Calculated properties

Calculations on ZrMo₃N₄ (P3̄m1, No. 164) (+2.25% shear deformation between [11̄00] and [0001]) with r²SCAN yield a density of states within about 0.2 eV of the Fermi level of 0.374 states/eV per atom, an energy relative to the unstrained cell of 4.186 meV/atom and a shear stress of 5.658 GPa.
Calculations on CuPt-ordered Ga₀.₅Al₀.₅As (-3% strain applied along the [0001] axis) with CHGNet 0.3.0 (machine-learned potential) yield a lowest optical phonon at the zone centre (negative if imaginary) of 50.27 cm⁻¹.
Experiment gives LiNbO3 (R3c) at ambient pressure a band gap of 4.0 eV (approximate value). With GLLB-SC, we obtain for paraelectric LiNbO₃ (16 GPa) a computed band gap of 5.20 eV.
Calculations on ordered Ta₀.₅Nb₀.₅Ru (P4mm, No. 99) with GGA-PBEsol yield a density of states within about 0.4 eV of the Fermi level of 0.854 states/eV per atom.
Experiment gives LiBO2 (monoclinic, infinite BO2 chains, P21/c) a = 5.853, b = 4.346 Å (single crystal, P2_1/c setting, single-crystal XRD, on the paper's own axes). Experiment gives unstrained LiBO2 (P21/c) a density of 2.18 g/cm³. Calculations on α-LiBO₂ (-2.25% strain applied along the [001] axis) with GGA-PBEsol yield a lattice constant a of 5.886 Å, a lattice constant b of 4.372 Å, a lattice constant c of 6.261 Å, a density of 2.280 g/cm³, a mean distance to the nearest neighbour of 1.497 Å and a shortest distance from O to its first shell of neighbours of 1.332 Å.
Calculations on wurtzite AlP (P6₃mc, No. 186) with GGA-PBE (remark: without LO-TO splitting) yield a highest zone-center phonon frequency of 431 cm⁻¹.
Calculations on Ti₃Ta₃Ru₄Cu₂ (P3̄m1, No. 164) (-2.4% (0001) biaxial strain) with GGA-PBE yield a computed band gap of 0.00 eV.
Calculations on CsRbLi4Cl6 (C2/m) with HSE06@PBE yield a computed smallest direct gap of 6.420 eV.
With Tersoff (force field), we obtain for Si₇C (P3m1, No. 156) (-1.6% strain applied along the [112̄0] axis) a volume of 17.3 Å³ per atom.
With GGA-PBEsol, we obtain for L12 Pd₃Au a density of states within about 0.2 eV of the Fermi level of 1.254 states/eV per atom and a mean Fermi velocity of 2.956 10⁵ m/s.
With GW (G₀W₀@PBE), we obtain for ordered In₀.₂₅Ga₀.₅Al₀.₂₅P (Amm2, No. 38) a computed band gap of 1.82 eV.
Calculations on In4O4SeS (P-6m2) (-1% biaxial strain in the (0001) plane) with DFT-LDA yield a volume of 14.7 Å³ per atom.
Calculations on Rb₂VCS (P6̄m2, No. 187) with r²SCAN yield a density of states within about 0.2 eV of the Fermi level of 0.584 states/eV per atom, a spin polarisation near the Fermi level of 56.35 % and a largest spin moment on one atom of 1.225 μB.
Calculations on Sr₂ZnN₂ (I4/mmm, No. 139) (-1% (001) biaxial strain) with GGA-PBEsol yield a lowest optical phonon at the zone centre (negative if imaginary) of 109.7 cm⁻¹.
With DFT-LDA, we obtain for TiTa (Cmmm) (+0.5% biaxial strain in the (010) plane) (remark: doubtful: it includes the strain energy of another functional's geometry) an energy relative to the unstrained cell of 5.411 meV/atom.
Calculations on ordered ZnS₀.₅Se₀.₅ (R3m, No. 160) (-1.2% strain applied along the [0001] axis) with GGA-PBEsol yield an energy relative to the unstrained cell of 1.093 meV/atom and a uniaxial stress, positive in tension of -1.309 GPa.
Calculations on TaTiN (P4/nmm, No. 129) (+1% (100) biaxial strain) with PET-OMat-S (machine-learned potential) yield a volume of 13.0 Å³ per atom.
In the lab, unstrained GeO2 (rutile, P42/mnm) shows a band gap of 4.68 eV. Calculations on argutite (GeO₂) ((001)-plane biaxial strain: +1%, cell clamped out of plane) with r²SCAN yield a computed band gap of 2.13 eV.
With GGA-PBE, we obtain for a 2D sheet of NbOBrI (in-plane strain: +1.5%, biaxial) a mean electron effective mass of 0.73 electron masses.
Calculations on B₂NP (P3m1, No. 156) with r²SCAN yield a computed band gap of 0.66 eV.
Calculations on a sheet of PtTe2 (+1% biaxial strain in its plane) with optB88-vdW yield an ionization potential of 4.90 eV.
Calculations on TaCo4Al (P-3m1) (no spin) with r²SCAN yield a density of states within about 0.4 eV of the Fermi level of 1.259 states/eV per atom.
Calculations on ordered ZnS₀.₅Te₀.₅ (P4̄m2, No. 115) (-2% (001) biaxial strain) with GGA-PBEsol yield an energy relative to the unstrained cell of 5.369 meV/atom and a mean in-plane stress, positive in tension of -1.695 GPa.
Calculations on Ba2PbHf3O9 (P4/mmm) (at 5 GPa) with GGA-PBE (remark: doubtful) yield a hole mass (harmonic mean over directions) of 1.669 m_e.